DFT results

With r2SCAN meta-GGA, we obtain for L10 CoPt (pressure: 1.5 GPa) a density of states within about 0.2 eV of the Fermi level of 0.736 states/eV per atom, a mean Fermi velocity of 4.635 10⁵ m/s, a spin polarisation near the Fermi level of -59.45 % and a largest spin moment on one atom of 2.146 μB. In experiments on CoPt (P4/mmm), the ordered moment is 1.7 μB (for Co, on a powder).
Calculations on orthorhombic Ta$_2$W (Fmmm, no. 69) (under uniaxial strain of -0.75% in the [100] direction) with DFT-LDA yield a density of states within about 0.2 eV of the Fermi level of 0.868 states/eV per atom, a mean Fermi velocity of 6.016 10⁵ m/s, an energy relative to the unstrained cell of 0.759 meV/atom and a uniaxial stress, positive in tension of -1.702 GPa.
Calculations on Sn4BNS2 (P-3m1, #164) with GGA-PBEsol yield a density of states within about 0.2 eV of the Fermi level of 0.368 states/eV per atom.
Calculations on CoPdB (Ima2) (on the lattice of CoNiB) with GGA-PBEsol yield a density of states within about 0.2 eV of the Fermi level of 0.745 states/eV per atom.
With GGA-PBEsol, we obtain for hexagonal ordered W$_{0.5}$Mo$_{0.5}$Sb (P-6m2, no. 187) ((10-10) plane strained biaxially by -0.8%) a density of states within about 0.2 eV of the Fermi level of 0.523 states/eV per atom and a mean Fermi velocity of 4.907 10⁵ m/s.
With optB88-vdW, we obtain for cubic ordered Hf$_{0.5}$Ti$_{0.5}$W$_2$ (F-43m, no. 216) a density of states within about 0.2 eV of the Fermi level of 0.450 states/eV per atom.
Calculations on HfV2MoN4 (P2/m) with DFT-LDA yield a density of states within about 0.2 eV of the Fermi level of 0.421 states/eV per atom.
Calculations on trigonal GeTiCSn (P3m1, no. 156) with r2SCAN meta-GGA yield a density of states within about 0.2 eV of the Fermi level of 0.671 states/eV per atom.
With GGA-PBE, we obtain for trigonal Ga$_2$CO (P3m1, no. 156) a density of states within about 0.2 eV of the Fermi level of 0.130 states/eV per atom.
With PW91, we obtain for monoclinic HfNb$_2$MoN$_4$ (P2/m, no. 10) a density of states within about 0.2 eV of the Fermi level of 0.268 states/eV per atom.
Calculations on Zr2Nb3N5 (R-3m) with DFT-LDA yield a density of states within about 0.2 eV of the Fermi level of 0.425 states/eV per atom.
Calculations on D022 TaAl3 (I4/mmm) (at 4 GPa) with vdW-DF-C09 yield a density of states within about 0.2 eV of the Fermi level of 0.145 states/eV per atom.